DFT results

[PBEsol+D3(BJ)] trigonal AsCd2Cl in No. 156 (remark: doubtful: it includes the strain energy of another functional's geometry): ΔHf = -0.2 eV/atom
[PET-OMat-S (machine-learned potential)] orthorhombic GeHfSiZr in No. 25: ΔHf = -0.5 eV/atom
[MACE-MPA-0+D3(BJ) (machine-learned potential)] tetragonal CdO2Pb in No. 99: ΔHf = -1.1 eV/atom
[PBE+D3(BJ)] monoclinic S2Se2SiSn in No. 10: ΔHf = -0.4 eV/atom
[PBE] monoclinic GeO8Si2Sn in No. 10: ΔHf = -2.0 eV/atom
[LDA] tetragonal LiTaO3 (lithium metatantalate) in No. 127 (remark: doubtful: it includes the strain energy of another functional's geometry): ΔHf = -2.9 eV/atom [lab value: LiTaO3 (rhombohedral, R3c): formation enthalpy = -1416 kJ/mol (powder, 298 K, oxide melt solution calorimetry with thermochemical cycle)]
[PBE+U] orthorhombic AgKO7V3 in No. 69: ΔHf = -2.1 eV/atom
[r2SCAN+rVV10] monoclinic Ru2TaTi in No. 10: ΔHf = -0.2 eV/atom
[PBE] Pb3S2Se in P-3m1 (remark: doubtful: it includes the strain energy of another functional's geometry): ΔHf = -0.5 eV/atom
[PBE] monoclinic CGeTe4 in No. 9: ΔHf = 0.5 eV/atom
[r2SCAN] hexagonal GeSi in No. 194 (remark: doubtful: it includes the strain energy of another functional's geometry): ΔHf = 0.5 eV/atom
[PET-OMAD-S (machine-learned potential)] monoclinic CGe3Ti4 in No. 6: ΔHf = -0.3 eV/atom